| Formula | Symmetry | Case | Method | Remark | Result | experiment |
|---|---|---|---|---|---|---|
| tetragonal perovskite SrRuO3 | I4/mcm | -1.2% biaxial strain in the (100) plane | r2SCAN | - | net moment 0.40 μB per atom | unstrained SrRuO3 (orthorhombic distorted perovskite (GdFeO3 type), Pnma): saturation moment per atom = 0.28 μB (high-field magnetization) |
| orthorhombic In3GaAs2Sb2 | Amm2 | +2% biaxial strain in the (010) plane | r2SCAN | - | energy relative to the unstrained cell 7.236 meV/atom; mean in-plane stress, positive in tension 1.899 GPa | - |
| orthorhombic AlAsO4 | C2221 | -3% biaxial strain in the (001) plane, other dimensions held | LDA | - | theoretical smallest direct gap 4.067 eV | - |
| orthorhombic Ti3Ir2NiPb2Si | Amm2 | - | rev-vdW-DF2 | - | density of states within about 0.2 eV of the Fermi level 0.728 states/eV per atom | - |
| CO2 | P42/mnm | at 6 GPa | PBE0 | - | theoretical smallest direct gap 10.06 eV | - |
| orthorhombic Sr3PbH2 | Cmcm | - | WC | doubtful: the gap is so narrow that the bands may be crossed or inverted | theoretical smallest direct gap 0.093 eV | - |
| ZnO | - | +1.2% biaxial strain in the (10-10) plane | PBEsol | - | hole mass (harmonic mean over directions) 0.414 m_e; energy relative to the unstrained cell 1.470 meV/atom; mean in-plane stress, positive in tension 2.205 GPa | unstrained ZnO (P63mc): hole mass = 0.59 m_e (overall value) |
| NaNiO2 | P2/c | on the lattice of NaMnO2 | HSE06 | - | net moment 0.00 μB per atom | - |
| trigonal UBi2O6 | P-3m1 | +3% biaxial strain in the (0001) plane | SevenNet-0+D3(BJ) (machine-learned potential) | - | volume 14.3 Å³ per atom | - |
| rhombohedral SrZnO2 | R-3m | -2% biaxial strain in the (10-10) plane | DSH | - | theoretical band gap 5.31 eV | SrZnO2 (Pnma): band gap = 3.95 eV (nanostructure, optical absorption edge) |
| tetragonal ordered Cd0.5Hg0.5Se | I-42d | - | PET-MAD-S 1.6 (machine-learned potential) | - | volume 29.3 Å³ per atom | - |
| orthorhombic LaFeO3 | Imma | - | PBEsol+SOC | - | net moment 0.00 μB per atom | LaFeO3 (orthorhombic perovskite, Pnma): saturation moment per atom = 0.0088 μB (single crystal, in a saturating field, weak ferromagnetic moment of canted antiferromagnet) |
| rhombohedral Al6N5As | R3 | - | HSE06 | - | volume 11.9 Å³ per atom | - |
| orthorhombic Zn3HgSe2Te2 | Amm2 | - | HSE06 | - | energy of formation -0.59 eV per atom | - |
| trigonal Ti2SiCrC4 | P3m1 | on the lattice of Ti2SiMoC4 | HSE06 | doubtful | theoretical band gap 0.26 eV | - |
| monoclinic GeH3BCl5NSi | P21/m | at 1 GPa | LDA | - | volume 16.8 Å³ per atom | - |